Calculated properties

Compound, Symmetry, System, Method, Remark, Result, observed
Hg2Be3S5, R3m, -, DFT-PBEsol, -, calculated Eg 0.9 eV, -
CaSeO4, I-4, -, DFT (LDA), -, calculated Eg 4.3 eV, -
PtCd3, P4/mmm, -, WC, doubtful, mean magnitude of the group velocity on the Fermi surface 8.375 10⁵ m/s, -
KAg2SbSe4, I-42m, -, HISS, -, calculated Eg 1.5 eV, -
SnGe5Si2, Amm2, -, MACE-MPA-0 (machine-learned potential), -, E_form 0.0 eV atom⁻¹, -
NaRhO2, R3m, -, DFT-HSE06, -, calculated Eg 3.2 eV, "NaRhO2 (R-3m): band gap = 1.8 eV (298 K, UV-vis diffuse reflectance)"
InNbO4, F-43m, -, DFT-r2SCAN, -, average volume per atom 29 Å^3/atom, InNbO4 (P2/c): volume = 11.96 Å³/atom (diffraction)
Li3MoS3F3, R3, -, DFT-PBEsol, -, effective mass of electrons 0.81 mₑ, -
LaNaOTe, P4/nmm, -, r2SCAN+D3(BJ)-ATM, doubtful, direction-averaged hole mass mh (harmonic mean) 0.657 mₑ, -
Ru2PtAl3, Cmmm, external pressure of 1.5 GPa, HSE03, -, min. optical phonon freq. at Γ (imag. as negative) 113.7 cm⁻¹, -
Cd3Zn2Se3STe, Cm, -, optB88-vdW, doubtful: the gap is so narrow that the bands may be inverted, effective mass of electrons 0.05 mₑ, -
wurtzite-kesterite Ag2ZnSnS4, -, "biaxial ε∥ = +1.5%, (001) plane", DFT-PBEsol, -, calculated minimum direct band gap 0.477 eV, -